{"compound": "VNbFe₄", "space_group": "F-43m, No. 216", "method": "r²SCAN", "remark": "doubtful: two programs disagree under PBEsol", "net moment [μB per atom]": 1.6}
{"compound": "TaMnSe5", "space_group": "P21/m", "system": "+1.5% uniaxial strain along [010]", "method": "rVV10", "remark": "not the ground state", "net moment [μB per atom]": 0.5}
{"compound": "Cu5Fe", "space_group": "Cmmm", "method": "HSE06", "net moment [μB per atom]": 0.6}
{"compound": "GeFe2O4", "space_group": "Fd-3m", "system": "-3% biaxial strain in the (111) plane", "method": "PBEsol", "net moment [μB per atom]": 1.1}
{"compound": "Mo₃Fe₂", "space_group": "P4/mmm, No. 123", "method": "BEEF-vdW", "net moment [μB per atom]": 0.8}
{"compound": "Sr₃ZrFe₂O₉", "space_group": "P4/mmm, No. 123", "method": "HSE06", "net moment [μB per atom]": 0.5}
{"compound": "CrNi₃", "space_group": "Pmmn, No. 59", "method": "TM", "net moment [μB per atom]": 0.2}
{"compound": "UIr", "space_group": "P2₁/c, No. 14", "system": "uniaxial [010] strain of +1.5%", "experiment": "unstrained UIr (P21/c): net moment = 0.25 μB/atom", "method": "PBEsol", "net moment [μB per atom]": 0.6}
{"compound": "PdFeCl₄", "space_group": "I-4, No. 82", "system": "udud magnetic order", "method": "rMS-RPBEl", "net moment [μB per atom]": 0.0}
{"compound": "LiPt₄Ni₂Pd₂", "space_group": "Imm2, No. 44", "method": "PBEsol", "net moment [μB per atom]": 0.2}
{"compound": "Pd₆NiBi", "space_group": "P4/mmm, No. 123", "system": "uniaxial [001] strain of +2%", "method": "PBEsol", "net moment [μB per atom]": 0.2}
{"compound": "ScFeCo", "space_group": "Imma, No. 74", "method": "PBEsol", "net moment [μB per atom]": 0.7}
{"compound": "Ca₂Co₂CuO₅", "space_group": "Amm2, No. 38", "method": "optPBE-vdW", "net moment [μB per atom]": 0.3}
{"compound": "CaCoS₂O₈", "space_group": "C2/m, No. 12", "system": "uniaxial [100] strain of +1%", "method": "BEEF-vdW", "net moment [μB per atom]": 0.2}
{"compound": "Sr₃RuFe₂O₉", "space_group": "P-3m1, No. 164", "system": "biaxially strained by +1% in the (11-20) plane", "method": "HSE06", "net moment [μB per atom]": 0.8}
{"compound": "Mn2SnPb3", "space_group": "Fmm2", "method": "PBEsol", "net moment [μB per atom]": 1.0}